DFT results

AuCu3 (space group Pmm2, No. 25) / PBEsol / volume per atom 13.0 Å3/atom; vs experiment: AuCu3 (Pm-3m): volume = 13.08 Å³/atom (diffraction)
IrCo2NiSi4 (space group Pmmm, No. 47) / PET-OMat-S (machine-learned potential) / volume per atom 11.7 Å3/atom
L12 Pt3Ge (space group Pm-3m, No. 221) / HISS / volume per atom 14.9 Å3/atom
ordered W0.75Mo0.25S2 (space group Imm2, No. 44), (010)-plane biaxial strain: -2% / SevenNet-0+D3(BJ) (machine-learned potential) / volume per atom 16.7 Å3/atom
Al6NP4As (space group P3m1, No. 156), at 8 GPa / GFN1-xTB (tight binding) / volume per atom 18.3 Å3/atom
CuAl8 (space group I4/mmm, No. 139), (001)-plane biaxial strain: -1% / HSE06 / volume per atom 15.5 Å3/atom
Mn2FeAs (space group F-43m, No. 216), under uniaxial strain of +1% in the [111] direction / PBEsol / volume per atom 11.2 Å3/atom
NbAl3 (space group Pm-3m) / WC / volume per atom 15.7 Å3/atom
BeMnTe2 (space group I-42d) / MACE-MPA-0 (machine-learned potential) (remark: not the ground state) / volume per atom 27.6 Å3/atom
HgZn4SeTe4 (space group Cm, No. 8), at 1.5 GPa / HSE06 / volume per atom 28.0 Å3/atom
LiLuO2 (space group I4_1/amd, No. 141) / AM05 / volume per atom 11.8 Å3/atom
Ir2CoNiAl4 (space group P4mm) / HSE06 / volume per atom 12.6 Å3/atom
AsTe (space group Fm-3m, No. 225), under uniaxial strain of +1% in the [001] direction / HSE06 / volume per atom 25.3 Å3/atom
copper thiochromite (CuCr2S4) (space group P2/m, No. 10) / PET-OMat-S (machine-learned potential) / volume per atom 16.6 Å3/atom; vs experiment: CuCr2S4 (Fd-3m): volume = 16.88 Å³/atom (diffraction)
Mg3Y3PtCuAl (space group P-6, No. 174) / PBEsol / volume per atom 21.6 Å3/atom
Hg4SeSTe2 (space group I-4, No. 82) / Stillinger-Weber (force field) / volume per atom 29.9 Å3/atom
ZrScTi2Ni8Al4 (space group I4/mmm, No. 139) / PET-OMat-S (machine-learned potential) / volume per atom 13.4 Å3/atom
ordered Sn0.25Si0.25Ge0.5 (space group Pmm2, No. 25) / MACE-MPA-0 (machine-learned potential) / volume per atom 25.1 Å3/atom
HfGeSi2O8 (space group P3, No. 143), (0001)-plane biaxial strain: -0.8% / PET-OMAD-S (machine-learned potential) / volume per atom 18.5 Å3/atom
A15 V3Co, under uniaxial strain of -3% in the [001] direction / r²SCAN+rVV10 / volume per atom 12.0 Å3/atom
CaMoMnP2 (space group I-4m2, No. 119) / r²SCAN (remark: doubtful: it relaxed to a cell whose proportions differ from the given one's by over 8%) / volume per atom 17.8 Å3/atom
Ba2TiSnO6 (space group P4/mmm), +1.5% uniaxial strain along [001] / r²SCAN / volume per atom 13.6 Å3/atom
strontium thioaluminate (SrAl2S4) (space group I422, No. 97) / PET-MAD-S 1.6 (machine-learned potential) / volume per atom 23.6 Å3/atom
Ca4ZnSe5 (space group R-3m, No. 166) / PBEsol / volume per atom 23.9 Å3/atom